Calculated properties

According to GGA-PBE, Pt2CoNi [I-4m2] (remark: doubtful: it includes the strain energy of another functional's geometry) has a formation energy of -0.04 eV/atom. At the GGA-PBE level, MnPdPtNi [Pmmm] shows a density of 12.40 g/cm³, a mean distance to the nearest neighbour of 2.675 Å, a lattice constant a of 3.711 Å, a lattice constant b of 3.854 Å, a lattice constant c of 3.886 Å and a mean distance from the Pd site to its 12 nearest neighbours of 2.699 Å. According to GGA-PBE, WC-type NbN (+2% [0001] uniaxial strain, lateral dimensions fixed) has a density of states within about 0.2 eV of the Fermi level of 0.103 states/eV per atom. According to GGA-PBE, SrPbF4 [R-3m] (-1% (0001) biaxial strain) has a hole mass (harmonic mean over directions) of 5.023 m_e, an energy relative to the unstrained cell of 1.353 meV/atom and a mean in-plane stress, positive in tension of -0.984 GPa. At the CHGNet 0.3.0 (machine-learned potential) level, TaSbV2O10 [Pm] shows a lowest optical phonon at the zone centre (negative if imaginary) of -110.9 cm⁻¹. According to GGA-PBEsol, Hg6SeTe5 [Cm] has a lattice constant a of 7.902 Å, a lattice constant b of 13.69 Å, a lattice constant c of 7.913 Å, a density of 7.904 g/cm³, a mean distance to the nearest neighbour of 2.756 Å and a β of the conventional cell of 109.5 °. According to RPBE, NiRhCo2 [R-3m] (remark: doubtful: it includes the strain energy of another functional's geometry) has a formation energy of 0.10 eV/atom. According to HSE06 hybrid DFT, spinel MnIn2O4 ((001) biaxial strain, ε∥ = +1.5%, ε⊥ = 0) has a net magnetic moment of 0.00 μB/atom. According to GGA-PBEsol, SnCdS2 [P4/mmm] has a density of 5.685 g/cm³, a mean distance to the nearest neighbour of 2.778 Å, a lattice constant a of 3.940 Å, a lattice constant c of 5.555 Å and a mean distance from the S site to its 6 nearest neighbours of 2.783 Å. According to rigid-ion Morse (force field), petedunnite (CaZnSi2O6) (sheared by +1.5% between the [100] and [010] axes) has an energy relative to the unstrained cell of 0.383 meV/atom and a shear stress of 0.740 GPa. At the r2SCAN meta-GGA level, PbCdSeTe [R3m] shows a volume of 28.7 Å³/atom. According to GGA-PBEsol, NbVC [P3m1] ((11-20) biaxial strain, ε∥ = +4.5%, ε⊥ = 0) has a density of states within about 0.2 eV of the Fermi level of 0.602 states/eV per atom, an energy relative to the unstrained cell of 73.90 meV/atom and a mean in-plane stress, positive in tension of 19.32 GPa. According to MACE-MPA-0+D3(BJ) (machine-learned potential), GeSSe [P3m1] has a volume of 21.0 Å³/atom. According to SCAN, Zr2NbAl9 [C2/m] (remark: doubtful: it includes the strain energy of another functional's geometry) has a formation energy of -0.48 eV/atom. According to MACE-MPA-0 (machine-learned potential), SMoO6 [P4/mmm] (at 5 GPa) has a volume of 11.8 Å³/atom. In the lab, SMoO6 (C2/c) at ambient pressure shows a volume of 14.08 Å³/atom (153 K, diffraction). According to GGA-PBE, BaSrHfZrO6 [Pmmm] has a volume of 14.6 Å³/atom. At the GGA-PBE level, BiSbTe3 [Cc] shows a formation energy of -0.07 eV/atom. According to GGA-PBEsol, h-ScN (-1% strain applied along the [0001] axis) has a lowest optical phonon at the zone centre (negative if imaginary) of 283.9 cm⁻¹. According to PET-OMat-S+D3(BJ) (machine-learned potential), Cd2PI [R3m] (-0.75% (0001) biaxial strain) has a lowest optical phonon at the zone centre (negative if imaginary) of 32.94 cm⁻¹. According to GGA-PBEsol, Mg4HfSiO8 [F-43m] has a calculated band gap of 4.24 eV. At the r2SCAN meta-GGA level, ZrSi3C2Ge2 [R3m] (remark: doubtful) shows a density of states within about 0.2 eV of the Fermi level of 0.341 states/eV per atom. At the DFT-LDA level, GeSi3O8 [Pmmm] (+2.4% (001) biaxial strain) shows a calculated band gap of 3.26 eV. At the GGA-PBEsol level, SmLaRh2Ni2 [Imm2] shows a density of states within about 0.2 eV of the Fermi level of 2.138 states/eV per atom, a spin polarisation near the Fermi level of 73.90 % and a largest spin moment on one atom of 5.377 μB. According to r2SCAN meta-GGA, BiPd [P2_1/c] has a formation energy of -0.26 eV/atom.